Crystal, Symmetry, Case, Method, Remark, Result, lab value
monoclinic lanthanum indium oxide LaInO3, #11, "(010) surface, 8.2 Å film", r²SCAN+SOC, -, VBM depth below vacuum 5.45 eV, -
rhombohedral ordered PbSnSe0.5Te1.5, #166, "(10-10) surface, 5.1 Å film", r²SCAN, -, theoretical energy band gap 0.66 eV, -
rhombohedral cobalt osmium fluoride CoOsF6, #148, "(11-20) surface, 13.0 Å film", HISS, -, VBM depth below vacuum 8.76 eV, -
rhombohedral magnesium hafnium nitride MgHfN2, #166, "(10-10) surface, 5.5 Å film", LDA, -, WF 4.21 eV, -
rhombohedral intermetallic V2WMo2, #166, "(0001) surface, 8.9 Å film", HSE06, -, theoretical energy band gap 0.00 eV, -
tetragonal ordered Cd0.6Zn0.4Te, #119, "(100) surface, 8.9 Å film", PET-MAD-S 1.6 (machine-learned potential), -, surface formation energy 0.30 J m⁻², -
triclinic Sb2SnSe5, #1, -, r²SCAN+D3(BJ), -, theoretical energy band gap 1.56 eV, -
orthorhombic intermetallic Ba2MgBi2, #36, "(110) surface, 19.2 Å film", HSEsol, -, theoretical energy band gap 0.93 eV, -
tetragonal BaYCuNiO5, #99, "Fe-on-Cu substitution (Fe_Cu), 1 in 4", r²SCAN+rVV10, doubtful: it includes the strain energy of another functional's geometry, ΔE_sub -3.75 eV, -
MgLa3Al2, P-3m1, "neutral La vacancy (next to 4 Al and 4 Mg), 48-atom cell, from the pure elements", LDA, doubtful: it includes the strain energy of another functional's geometry, defect formation energy 1.66 eV, -
monoclinic ordered PbS0.2Se0.6Te0.2, #8, -, r²SCAN, doubtful, m_e* 0.16 m_e, -
tetragonal strontium palladium nickel antimonide SrPdNiSb2, #129, -, SevenNet-l3i5 (machine-learned potential), -, volume 22.7 Å3/atom, -
VPt3, Pm-3m, -, GGA-PBEsol, -, unit-cell edge length a 3.870 angstrom; crystal density 18.23 g/cm^3; mean nearest-neighbor separation 2.736 angstrom; minimum distance between any two atoms 2.736 angstrom, a = 3.87 Å (diffraction)
In3Ga3P2Sb4, Cm, "neutral P vacancy (site 1 of 2), 36-atom cell, from the pure elements", HSE06, doubtful: it includes the strain energy of another functional's geometry, defect formation energy 2.09 eV, -
trigonal molybdenum cobalt nickel silicide Mo2CoNi2Si4, #164, "(11-20) surface, 5.6 Å film", r²SCAN, -, surface formation energy 1.96 J m⁻², -
rhombohedral Au2SbTe, #166, -, MACE-MPA-0 (machine-learned potential), without LO-TO splitting, top zone-centre optical mode 108 cm⁻¹, -
monoclinic ordered GaSe0.75S0.25, #12, "sheet, 3 layers", rVV10, -, theoretical energy band gap 0.98 eV, -
rocksalt TiC, #225, "S-on-C substitution (S_C), 1 in 27", MS0, -, DOS near E_F (about ±0.4 eV) 0.160 states/eV per atom, -
γ-Li3PS4, -, -, HSE06, -, theoretical largest gap near E_F 3.946 eV; theoretical energy gap between occupied and unoccupied states 3.946 eV, -
orthorhombic intermetallic Co2Pd6Ni, #69, "(001) surface, 11.4 Å film", HSE06, -, WF 4.70 eV, -
monoclinic Mg3SnSTe2Se, #8, -, r²SCAN, -, enthalpy of formation -0.95 eV per atom, -
monoclinic ordered WS1.5Te0.5, #8, -, LDA, -, m_e* 0.49 m_e, -
tetragonal Na2LiPSe4, #82, -, r²SCAN, -, directionally averaged hole effective mass (harmonic mean) 0.954 m_e, -
trigonal ordered PtS0.2Se1.6Te0.2, #156, "neutral Pt-site vacancy (V_Pt) (site 5 of 5), 45-atom cell, from the pure elements", r²SCAN+D3(BJ), -, defect formation energy 2.64 eV, -
monoclinic PdNi7Ge2Si6, #6, "neutral Ni-site vacancy (V_Ni) (next to 4 Ni and 6 Si), 32-atom cell", r²SCAN, -, mean outward relaxation of the nearest neighbours around the defect -0.036 angstrom; maximum host-atom displacement Δr_max 0.177 angstrom, -
monoclinic MgBeGe2P4, #5, -, GGA-PBEsol, -, energy at which optical absorption first reaches 10 per micrometre 2.085 eV; optical reflectance for 589 nm light 37.05 %; refractive index at 589 nm 4.048; k at 589 nm 0.486; refractive index at 193 nm 1.482; k at 193 nm 2.618, -
tetragonal barium gold zinc germanide Ba2Au3Zn4Ge, #115, "neutral Au on the Zn site (Au_Zn) (site 1 of 3), 30-atom cell", r²SCAN, -, mean outward relaxation of the nearest neighbours around the defect 0.148 angstrom; maximum host-atom displacement Δr_max 0.149 angstrom, -
tetragonal intermetallic Sc2IrAl, #123, "(110) surface, 7.0 Å film", PET-OMat-S (machine-learned potential), -, surface formation energy 1.36 J m⁻², -
Ga8TeSe3S4, Cm, -, rVV10, -, theoretical largest gap near E_F 0.640 eV; theoretical energy gap between occupied and unoccupied states 0.640 eV, -
intermetallic MgPd3Cu2, -, "(10-10) film, about 7 Å thick ({211} on the underlying cubic axes)", r²SCAN, -, DOS near E_F (about ±0.2 eV) 0.277 states/eV per atom, -
monoclinic GeBiGaTe4, #12, "sheet, 2 layers", rVV10, -, E_vac − E_CBM 4.82 eV, -
In3Al4As4Sb3, Cm, "Mg substituting for Al (site 4 of 4), 1 in 12", HSE06, "doubtful: the k-mesh, or the interpolation on it, may be too coarse", ΔE_sub 0.48 eV, -